First-principles data

Formula, Symmetry, System, Functional, Remark, Result, measured
ScBi2SbTe6, No. 8, "neutral point defect Bi_Te (site 1 of 6), 30-atom supercell", LDA, doubtful, total magnetization of the cell 0.000 μB; maximum atom-resolved spin moment 0.000 μB, -
(111) α-tantalum surface, -, 8.5 Å thick layer, PBE, doubtful: it includes the strain energy of another functional's geometry, specific surface energy 2.72 J/m2, "Ta (bcc, Im-3m): mean surface energy 2.8 J/m²"
Al3BN4, No. 215, -, PW91, -, average volume per atom 9.4 Å³/atom, -
Mn4Al11, P-1, -, LDA, -, theoretical energy gap between occupied and unoccupied states 0.000 eV, -
(11-20) wurtzite SiGe surface, No. 186, H-terminated 3.9 Å slab, r2SCAN, -, electron affinity 2.43 eV, -
NbV2SnO8, No. 71, -, r2SCAN, -, DOS within ~0.4 eV of EF 0.311 states/eV per atom; spin polarization near the Fermi level 98.79 %; maximum atom-resolved spin moment 1.451 μB, -
ReSTe, No. 160, "2D slab, 4 ML", PBEsol, doubtful, work function 4.64 eV, -
TiPtSi2, No. 31, "point defect Ta_Ti, 12.5% Ta doping", PBE, -, length of lattice vector a 3.562 Å; lattice parameter b 5.534 Å; c lattice constant 6.328 Å; average distance from the dopant site to its 10 nearest neighbors 2.743 Å; volume change per atom 0.443 %, -
BaHgO2, R-3m, "(11-20) surface, 4.2 Å film", PBE, -, ⟨dNN⟩ 2.119 Å; film thickness t from the outermost nuclear positions 1.947 Å; minimum atomic pair distance r_min 1.981 Å, -
NbTe4 (niobium tetratelluride), No. 124, "(110)-oriented surface, 13.8 Å thick layer", PBEsol, -, work function 4.03 eV, -
alpha-Sn, Fd-3m, "(110) surface, 11.8 Å film, hydrogen-capped", PBE, -, slab thickness between the outermost non-H nuclei 9.264 Å; minimum interatomic distance excluding H atoms 2.850 Å, -
W4SeTe7, No. 156, "point defect Fe_W (site 2 of 4), substitution level 1/12", SevenNet-0 (machine-learned potential), doubtful: it includes the strain energy of another functional's geometry, substitution energy 0.92 eV, -
α-GeSe, Pnma, "sheet, 1 layer", rev-vdW-DF2, -, electron affinity 3.54 eV, GeSe (Pnma): electron affinity 4.27 eV (ionisation energy less the band gap)
(0001) beta-silicon nitride surface, -, 5.9 Å thick layer, PBE0@PBE, -, electron affinity 3.06 eV, Si3N4 (amorphous): electron affinity 2.1 eV
(001) MoFe2B4 surface, No. 71, 18.7 Å thick layer, r2SCAN, doubtful: it includes the strain energy of another functional's geometry, specific surface energy 2.08 J/m2, -
(001) B1 zirconium nitride surface, -, 11.5 Å thick layer, PBE, -, work function 2.36 eV, ZrN (Fm-3m): work function 3.9 eV